{"formula": "BrCl2Ge", "sg": "Pnma", "case": "no spin", "xc": "r²SCAN+rVV10", "volume [Å³ per atom]": 25.5}
{"formula": "CoPt3", "sg": "Pm-3m", "xc": "DFT-r2SCAN", "density [g/cm³]": 18.44, "energy above competing phases [meV/atom]": -3, "cohesive energy [eV/atom]": 5.58, "states at Fermi level [per eV per atom]": 0.79}
{"formula": "S2ScTe2Y", "sg": "P1", "case": "(011) facet", "xc": "DFT-r2SCAN", "surface energy [J/m²]": 0.17}
{"formula": "Mn2TiO6", "sg": "Pnnm", "xc": "r²SCAN+U", "lowest optical vibration at Γ [cm⁻¹]": 114}
{"formula": "Ba5Hf4S13", "sg": "I4/mmm", "xc": "HSEsol", "formation energy [eV per atom]": -2.10}
{"formula": "DyHS", "sg": "P6_3/mmc", "xc": "r²SCAN+rVV10 with independent particles and HSE06's gap, at long wavelengths", "long-wave birefringence by independent particles": 0.065, "long-wave refractive index by independent particles": 2.62}
{"formula": "2H-SiC", "sg": "P63mc", "xc": "DFT-r2SCAN", "lattice thermal conductivity in its best direction at 300 K by the Boltzmann equation in r2SCAN [W/(m K)]": 501.60}
{"formula": "CrNdO6Te", "sg": "P-31c", "xc": "r²SCAN+U", "formation energy [eV per atom]": -2.37}
{"formula": "SiO2", "sg": "Fddd", "xc": "DFT-r2SCAN", "volume [Å³ per atom]": 11.5, "observed": "SiO2 (P3121): volume = 12.62 Å³/atom (diffraction)"}
{"formula": "AuSbTe", "sg": "C2/c", "case": "temperature: 600, bands: hse06, carriers: electrons, doping: 19", "xc": "strained cells' stresses (r²SCAN+rVV10)", "longitudinal modulus, as AMSET was given it [GPa]": 72}
{"formula": "Cu2Mg", "sg": "P6_3/mmc", "xc": "DFT-r2SCAN", "density [g/cm³]": 5.97, "energy above competing phases [meV/atom]": -56, "cohesive energy [eV/atom]": 3.29, "states at Fermi level [per eV per atom]": 0.36, "observed": "Cu2Mg (Fd-3m): density = 5.76 g/cm³ (single crystal, 298 K)"}
{"formula": "rutile magnesium fluoride", "case": "(210) facet", "xc": "DFT-r2SCAN", "surface energy [J/m²]": 0.93}
{"formula": "AlKO16Ti7", "sg": "Pm", "xc": "B3LYP", "calculated band gap [eV]": 4.90}
{"formula": "Cu6Mn2S5", "sg": "Cc", "xc": "DFT-HSE06", "calculated band gap [eV]": 1.95}
{"formula": "GaPt", "sg": "P6/mmm", "case": "(11-21) facet", "xc": "DFT-r2SCAN", "work function [eV]": 4.60}
{"formula": "α-beryllium chloride", "sg": "Ibam", "xc": "DFT-HSE06", "calculated least direct gap [eV]": 8.06}
{"formula": "CdDyNi4", "sg": "F-43m", "xc": "DFT-r2SCAN", "bulk modulus [GPa]": 148}
{"formula": "AgAuInSb", "sg": "P3m1", "xc": "DFT (LDA)", "formation energy [eV per atom]": -0.11}
{"formula": "Li3Se4", "sg": "P1", "xc": "r²SCAN+rVV10", "shear modulus [GPa]": 10, "Young's modulus [GPa]": 27}
{"formula": "ZnBe15O16", "sg": "R3m", "case": "temperature: 300", "xc": "Boltzmann equation in r²SCAN", "mean lattice thermal conductivity in r2SCAN at 300 K [W/(m K)]": 135.7, "mean width of the phonons, as a share of their frequency, at 300 K by the Boltzmann equation in r2SCAN [%]": 0.25, "share of the lattice thermal conductivity that is tunnelling between modes at 300 K by the Boltzmann equation in r2SCAN [%]": 2.22}
{"formula": "Mg2HgZnTe4", "sg": "I-4", "case": "bands: hse06, direction: fastest, kelvin: 300, field: 100, length: 50", "xc": "ensemble Monte Carlo (on r²SCAN's valleys corrected by HSE06)", "mean velocity of electrons over their first 50 nm at 100 kV/cm [10⁷ cm/s]": 2.30, "electron mobility along the field by Monte Carlo [cm²/(V s)]": 580}
{"formula": "Li2Ag", "sg": "P6/mmm", "xc": "DFT-PBEsol", "net magnetic moment [μB per atom]": 0.00}
{"formula": "Fe3GeMg2N8Si2", "sg": "P1", "xc": "DFT-r2SCAN", "formation energy [eV per atom]": -0.69}
{"formula": "silver diphosphide", "sg": "C2/c", "xc": "DFT-r2SCAN", "formation energy [eV per atom]": 0.01, "observed": "AgP2 (P21/c): formation enthalpy = -10.7 kcal/mol (298 K)"}